crystal, symmetry, case, theory, remark, volume [Å³/atom], measured
francium lutetium telluride FrLuTe2, P63/mmc, -, r2SCAN meta-GGA, -, 39.2, -
calcium lead zirconium oxide CaPbZr2O6, Imm2, -, r2SCAN meta-GGA, -, 13.6, -
Al3GaO4, P1, -1.2% uniaxial strain along [001], DFT (PBEsol), -, 14.8, -
zirconium niobium boride ZrNbB4, Pmma, 2 + 2 superlattice, DFT (PBEsol), -, 9.6, -
Nb2V3Al, R-3m, -1.2% biaxial strain in the (11-20) plane, HSE12s, -, 14.8, -
inverse spinel Fe3O4, -, at 20 GPa, DFT (PBEsol), "doubtful: the run may have ended in a false, metastable or unconverged electronic or spin state", 8.7, "Fe3O4 (Fd-3m) at ambient pressure: volume = 10.54 Å³/atom (12 K, diffraction)"
calcium zirconium selenide Ca6ZrSe8, Fm-3m, at 4 GPa, r2SCAN meta-GGA, -, 25.3, -
zincblende BeSe, F-43m, +1.5% biaxial strain in the (001) plane, PET-OMat-S (machine-learned potential), -, 17.7, -
fluorite CaF2, -, -, optPBE-vdW, -, 13.9, "volume = 13.50 Å³/atom (100 K, diffraction)"
Y-Co-Al compound YCoAl5, P4/mmm, -, AM05, -, 16.8, -
strontium lead fluoride SrPbF6, R-3, -, r²SCAN0, -, 21.1, SrPbF6 (P42/mmc): volume = 15.20 Å³/atom (diffraction)
magnesium copper zinc silicide Mg3Cu2ZnSi2, P3m1, -, HSE06 hybrid DFT, -, 16.7, -
Hf2BSe MAX phase, -, -, r2SCAN meta-GGA, -, 16.9, -
In2AlP2Sb, P3m1, -, vdW-DF-cx, -, 27.2, -
In2NSb, R3m, -, DFT (PBEsol), -, 23.4, -
Ni2AuSi, P4/mmm, -, HSE06 hybrid DFT, -, 12.4, -
NiGe, P4/nmm, -, mBEEF, -, 12.7, NiGe (Pnma): volume = 13.40 Å³/atom (diffraction)
ZnAlAsSe, R3m, -0.5% biaxial strain in the (0001) plane, BEEF-vdW, -, 23.7, -
SnSi6C, Pm, -2.25% biaxial strain in the (100) plane, DFT (PBEsol), -, 17.7, -
ScSnSbTe4, R3m, -, rev-vdW-DF2, -, 31.4, -
GdLaN2, R-3m, -, HSE06 hybrid DFT, -, 16.9, -
Sn2SeS3, R-3m, -, optPBE-vdW, -, 25.3, -
Ga3AlPAs3, R3m, at 4 GPa, DFT (PBEsol), -, 21.0, -
Cd2OSe, P3m1, at 1 GPa, r²SCAN+D3(BJ), -, 21.5, -